Simulation summary

When polar orthorhombic (Pca21) HfO2 ((011) film at 0% biaxial strain) is calculated with LDA (remark: not checked against measurements), the average low-frequency dielectric constant at constant strain is 21.1, the low-frequency dielectric constant along the growth direction at constant strain is 22.1, the average high-frequency dielectric constant ε_∞ is 5.16, the ε_a at fixed strain (static, long axis) is 19.0, the ε_22(0), electronic plus ionic, at fixed strain is 23.5 and the low-frequency dielectric constant along [001], the polar axis, at constant strain is 20.8.
When the gas-phase dissociative electron attachment e⁻ + Mo(CO)4(CNMe) → Mo(CO)3(CNMe)⁻ + CO (CNMe: methyl isocyanide) is calculated with ωB97M-V//ωB97X-D3(BJ) (remark: not checked against measurements), the thermochemical threshold at 0 K is 0.45 eV.
We ran r²SCAN on BaZnSi (P63/mmc, no. 194) (cell and coordinates from the r²SCAN meta-GGA) and found that its ballistic-limit conductance per cross-sectional area, current crossing the (0001) plane is 0.0784 ×10¹⁵ S/m², its ballistic-limit conductance per cross-sectional area, current crossing the (10-10) plane is 0.152 ×10¹⁵ S/m², its ballistic-limit conductance per cross-sectional area, current crossing the (11-20) plane is 0.152 ×10¹⁵ S/m² and its ballistic-limit conductance per cross-sectional area, current crossing the (10-11) plane is 0.147 ×10¹⁵ S/m².
When diffusion of interstitial tin in WSi2 (tungsten disilicide) (I4/mmm, no. 139) is calculated with optB86b-vdW on r²SCAN geometries (remark: not checked against measurements; a lower, disordered structure isn't counted), the activation energy for migration within the (001) plane is 2.24 eV and the upper-bound activation energy for migration in three dimensions is 3.47 eV.
We ran r²SCAN on an O atom (bonded to 2 In, 1 Ga and 1 Zn at 1.98 to 2.20 Å) in InGaZnO4 (amorphous, quench rate = 3 K/ps) (melt-quench model no. 1, without defects) (remark: such values missed their lab check; a learned potential made the glass) and found that its ¹⁷O quadrupole coupling constant (C_Q) is 4.16 MHz and its η_Q is 0.21.
We ran r²SCAN on r²SCAN+rVV10 geometries on a C atom (in CH3O3S, which has no bond to the surface; bonded to 3 H and S) of reacted MeSO3H (split into CH3O3S (with no bond to the surface) and H (on N)) on β-Si3N4(0001) with 6.0 NH2 and 6.0 NH per nm² (coverage 0.67 per nm²) (remark: other products may be lower) and found that its ground-state Bader charge of C is -0.18 e, its QTAIM charge of C in the presence of the core hole, including the hole's charge is -1.17 e and its screening electrons gained by the adsorbate with the core hole (Bader count, which overstates charge transfer) is 0.07.
We ran RPBE on W at the Σ3 [1-10] symmetric tilt grain boundary with (111) boundary plane in bcc Mo (1.45 solutes per nm² of boundary) (remark: the same calculation in r2SCAN missed its lab check; the solute's site lies off the boundary plane) and found that its min. E_seg, E(most stable segregation site) − E(most stable site in bulk Mo) is 0.00 eV.
We ran transition-state theory on r²SCAN-D4//PBE0-D3(BJ) on the gas-phase reaction ZrCp(NMe2)3 + HF → ZrCpF(NMe2)2 + HNMe2 (remark: not checked against measurements; the reactants first form a complex; the barrier from the reactants' complex may be much higher) and found that its log10 of the rate per molecule in s⁻¹ at a co-reactant partial pressure of 100 Pa and 400 °C is 6.5.
We ran r²SCAN on Rh6Sn5B2 (P-62m, no. 189) and found that its lattice constant a is 6.604 Å and its length of lattice vector c is 5.582 Å. Experiment gives Rh6Sn5B2 (P-62m) a = 6.548, c = 5.573 Å (diffraction).
When an unsupported (11-20) film with a thickness of 1.75 nm, made of WC (tungsten carbide) (P-6m2, no. 187) (12 monolayers, 300 K, transport along [0001], projected onto atomic spheres) is calculated with r²SCAN (remark: magnetic here, unlike the bulk, perhaps spuriously; functionals differ widely on its moments), the proportion of the total ballistic conductance G_bal on the W and C atoms of plane 1 from the top is 19.7 %, the proportion of the total ballistic conductance G_bal on the W and C atoms of plane 2 from the top is 11.2 %, the proportion of the total ballistic conductance G_bal on the W and C atoms of plane 3 from the top is 8.5 %, the proportion of the total ballistic conductance G_bal on the W and C atoms of plane 4 from the top is 4.0 %, the proportion of the total ballistic conductance G_bal on the W and C atoms of plane 5 from the top is 3.6 % and the proportion of the total ballistic conductance G_bal on the W and C atoms of plane 6 from the top is 2.9 %.
We ran HSE06 ΔSCF on a Si atom (bonded to 1 H at 1.46 Å and 3 O at 1.60 to 1.64 Å; bonded to the added H; 1.0 Å into the amorphous SiO2 from the interface) at interstitial H (charge -1; 2.3 Å into the amorphous SiO2 from the interface) in a stack of a-HfO2/a-SiO2 stack (remark: atoms' shifts narrowly missed their lab check; one small model of the interface; the frozen core made Si's shifts 12% too large in test molecules) and found that its Si 2p CLS vs. mean BE inside defect-free a-SiO2 is -1.78 eV.
We ran r²SCAN+rVV10//rev-vdW-DF2 on HF adsorbed on Ru(0001) with a precoverage of 3.9 CO nm⁻² (simulation cell of 1.02 nm² in the surface plane) (remark: the same calculation in rev-vdW-DF2 missed its lab check on clean surfaces; it binds differently on the clean surface) and found that its ΔE_ads relative to the clean surface (positive = weaker adsorption) is -0.23 eV.
We ran HSE06 band edges on the r²SCAN+rVV10 line-up on a wurtzite AlN(0001) capacitor with short-circuited Mo(110) electrodes (film: 10 cation layers, single domain, electrodes: BCC Mo strained to film, interfaces: abrupt) (remark: this method missed its lab check) and found that its electron Schottky barrier height with polarization pointing away from the interface is 2.37 eV, its Schottky barrier for electrons Φ_Bn (P toward the contact) is 3.02 eV, its p-type SBH (polarization away from the interface) is 3.31 eV and its p-type Schottky barrier with polarisation pointing towards the interface is 2.67 eV.
We ran HSE06-D3(BJ)//r²SCAN+rVV10 on the reaction GeH4(g) → GeH3* + H* (dissociative adsorption) at the two atoms of one dimer (bare Si and bare Si) on clean Si0.75Ge0.25(001)-2×1 (2.41 nm² cell) (remark: not checked against measurements; one random arrangement of the alloy) and found that its ΔE_ads before reaction (negative if bound) is -0.69 eV and its ΔE_rxn from the separated reactants to the product is -2.40 eV.
We ran r²SCAN+rVV10 on the reaction NH3(g) → N(surface) + 3/2 H2(g) on initially clean Cu(111) after adsorption of 4.6 N atoms per nm² (lateral cell area of 0.66 nm²) (remark: this method missed its lab check; a rebuilt layer, which a real surface needn't reach) and found that its mean ΔE_rxn from zero up to this coverage is 1.91 eV.
We ran r²SCAN on Ag3Sb (Pmmn) (axes a < c < b) and found that its lattice constant a is 4.870 Å, its unit-cell edge length b is 6.009 Å and its length of lattice vector c is 5.324 Å. As measured, it has a = 4.85, b = 5.99, c = 5.24 Å (diffraction, on the paper's own axes).
We ran HSE06 (relaxed in HSE06) on an O vacancy holding one H in amorphous Ga-Zn oxide (Ga:Zn = 5:1) (mean over sites) (remark: a learned potential made the glass; not checked against measurements; leaves out levels buried in the valence band, so may be too shallow) and found that its occupied Kohn–Sham defect level relative to the CBM, q = -1 is -1.93 eV.
We ran HSE06 ΔSCF on r²SCAN+rVV10 geometries on a surface Si atom (bonded to 4 O, and to N of the adsorbate; 1.5 Å below the adsorbate-free surface's top heavy atom) beside intact adsorbed benzotriazole on dried amorphous SiO2 substrate with exposed, strained silicon sites and 1.4 × 10¹⁴ free OH groups per cm² (adsorbate coverage of 0.69 per nm²) (remark: its lab check passed, but had no case like this; one small patch, and a learned potential made the glass; the surface is metastable, as it has a lower form) and found that its Si 2p3/2 core ionization energy (relative to the vacuum level of the surface with no adsorbate, calibrated using one experimental peak) is 109.31 eV and its ΔBE(Si 2p3/2) vs. the substrate peak is 0.46 eV.
We ran r²SCAN ΔSCF on HSE06 geometries on a Ge atom (bonded to 2 O at 1.76 to 1.82 Å and 2 Ge at 2.41 to 2.52 Å; 0.5 Å into the Ge from the interface) in a stack of HfO2 on (001) germanium (remark: atoms' shifts narrowly missed their lab check; one small model of the interface) and found that its Ge 2p CLS vs. mean BE inside the Ge is 0.82 eV.
We ran ωB97X-D3(BJ) on gaseous Os(OH)3 (name: trihydroxoosmium) and found that its Hirshfeld charge q(Os) is 0.34 e, its lowest charge on any coordinated OH group from Hirshfeld population analysis is -0.12 e, its most positive Hirshfeld partial charge on a single hydroxide ligand is -0.10 e, its spin population (Hirshfeld) of the osmium atom is 0.89, its minimum Hirshfeld spin population on an OH ligand is 0.02 and its maximum spin population on an individual hydroxide ligand from Hirshfeld analysis is 0.08.
We ran harmonic transition-state theory on optB88-vdW//rev-vdW-DF2 on the reaction Al(CH3)2* + WBr5* → Al(CH3)2Br* + WBr4* on W(110) (remark: the same calculation in rev-vdW-DF2 missed its lab check on barriers; close to its periodic image, so may depend on the cell's size; only an estimate, as no saddle converged; a reactant or product has no intact minimum) and found that its lg(k_f/s⁻¹) at 200 °C, site-normalised, unit coverages is 13.0, its lg(k_f/s⁻¹) at 300 °C, site-normalised, unit coverages is 13.1 and its lg(k_f/s⁻¹) at 400 °C, site-normalised, unit coverages is 13.1.
When the gas-phase reaction ScCl3 + H2O → ScCl2(OH) + HCl is calculated with ωB97M(2)//PBE0-D3(BJ) (remark: not checked against measurements), the 298 K reaction enthalpy is 22.4 kJ/mol.
When gaseous Sn(OtBu)4⁺ (doublet, rearranged, cation of: tetrakis(tert-butoxo)tin) is calculated with ωB97X-D3(BJ), the minimum Sn-O distance is 1.907 Å.
We ran PBEsol on interstitial C in the Σ5 (210)[001] symmetric tilt GB of CaF2-structured NiSi2 (A = 1.30 nm² per solute) (remark: not checked against measurements) and found that its E_seg,min (bulk interstitial reference in NiSi2, negative = bound) is -2.58 eV.
We ran optB88-vdW//rev-vdW-DF2 on C6* (chain) → CCCC* + C2* on Al-terminated Al3Ta(110) (chain-C6: a chain of bare carbon atoms) (remark: the same calculation in rev-vdW-DF2 missed its lab check) and found that its activation barrier relative to the adsorbed reactant is 0.93 eV.
We ran r²SCAN ΔSCF on r²SCAN+rVV10 geometries on a Hf atom (in Cl3Hf; bonded to 3 Cl, and to 2 O of the surface) of the adsorbed product of the step O-H* + HfCl4 → O-HfCl3* + HCl on Ge(100)-(2×1), with one OH and one H on each dimer, and every OH on the same side of the row (coverage 0.78 per nm²) (remark: not checked against measurements; the product may have lower forms; less sure for a transition metal in a compound) and found that its Hf 4f7/2 CLS in the initial-state approximation, relative to Hf bonded to 4 Cl in an isolated HfCl4 molecule is -1.33 eV.
When the gas-phase reaction AlMe2(NH2) → AlMe(NH2) + Me is calculated with ωB97M-V//PBE0-D3(BJ) (remark: not checked against measurements), the enthalpy of bond dissociation at 298 K is 362.4 kJ/mol, the reaction Gibbs energy, Δ_rG, at T = 298 K and p = 1 bar is 315 kJ/mol, the reaction Gibbs energy, Δ_rG, at T = 500 K and p = 1 bar is 281 kJ/mol and the reaction Gibbs energy, Δ_rG, at T = 700 K and p = 1 bar is 248 kJ/mol.
We ran r²SCAN-D4//ωB97X-D3(BJ) on the gas-phase dissociative electron attachment e⁻ + Nb(O)H2 → Nb(O)H⁻ + H (remark: not checked against measurements; a ground state's spin is unsure) and found that its thermochemical threshold at 0 K is 1.77 eV.
When Mg/Ti co-doped zinc-blende AlN (4.17% Mg and 4.17% Ti, as fractions of cation sites) (unstressed, disorder represented by a single Al44Mg2Ti2N48 quasirandom cell) is calculated with r²SCAN+rVV10, the cell volume normalized per cation site is 21.12 Å³.
We ran transition-state theory on optB88-vdW//r²SCAN+rVV10 on the reaction RuCp2 → C10H9Ru* + H* (by C-H scission, with the H going to the surface's N; RuCp2 = bis(cyclopentadienyl)ruthenium) at a full inhibitor layer of 3-hexyne (bound by hexyne → C6H9* + ½ H2; 2.8 per nm²), less one molecule per cell, on bare TiN(100) (1.78 nm² cell, gas at 10 Pa) (remark: not checked against measurements; the product can fall back, so it assumes a further step that takes 1 s; with estimated vibrations) and found that its log10(r_net / s⁻¹) per site at 150 °C, competing reactions neglected is -15.2, its log10(r_net / s⁻¹) per site at 250 °C, competing reactions neglected is -14.6 and its log10(r_net / s⁻¹) per site at 350 °C, competing reactions neglected is -14.2.
When an unsupported Ø 1.49 nm nanowire with [111] axial orientation, made of NiAl (nickel monoaluminide) (Pm-3m, no. 221) (wire stoichiometry Al37Ni37, 74 atoms in the 1D unit cell) is calculated with r²SCAN, the DOS at E_F is 0.572 states/(eV atom).
We ran scalar-relativistic r²SCAN on the isolated neutral Ni–Bi diatomic system (lowest-energy state found, μ > 0 for Bi(δ+) polarity) and found that its dipole moment at a separation of 0.8 Å is 0.53 D, its dipole moment at a separation of 0.9 Å is -1.07 D, its dipole moment at a separation of 1 Å is 0.38 D, its dipole moment at a separation of 1.1 Å is -0.71 D, its dipole moment at a separation of 1.2 Å is -0.59 D and its dipole moment at a separation of 1.3 Å is 0.83 D.